Computed values

Task: estimate the DFT (PBEsol) result for orthorhombic Cd5Hg2S6Se (space group Imm2, #44).
Answer: volume 25.4 Å³ per atom

Task: estimate the PET-MAD-S 1.6 (machine-learned potential) result for cubic Mg2Si (space group Fm-3m, #225) (at 6 gigapascals).
Answer: volume 19.4 Å³ per atom
In experiments on Mg2Si (Fm-3m) at ambient pressure, the volume is 21.34 Å³/atom (diffraction).

Task: estimate the vdW-DF-C09 result for cubic Nb2CrCu (space group Fm-3m, #225).
Answer: volume 14.6 Å³ per atom

Q: What does HSE06 hybrid DFT give for orthorhombic Mg3RhGa2 (space group Immm, #71) (uniaxial strain ε = -2% along [100]) (remark: doubtful: it relaxed to a cell whose proportions differ from the given one's by over 8%)?
A: The volume is 17.9 Å³ per atom.

Task: estimate the r²SCAN+D4 result for rhombohedral Ca2Mg3Cu (space group R-3m, #166).
Answer: volume 24.9 Å³ per atom

Q: What does N12-SX give for trigonal MgCd2S3 (space group P-3m1, #164)?
A: The volume is 19.2 Å³ per atom.

Task: estimate the SOGGA result for tetragonal CaWO4 (space group I4_1/a, #88).
Answer: volume 12.8 Å³ per atom
In the lab, CaWO4 (I41/a) shows a volume of 13.02 Å³/atom (298 K, diffraction).

Task: estimate the HSE06 hybrid DFT result for L12 Ni3Si (uniaxial strain ε = +1% along [110]).
Answer: volume 10.4 Å³ per atom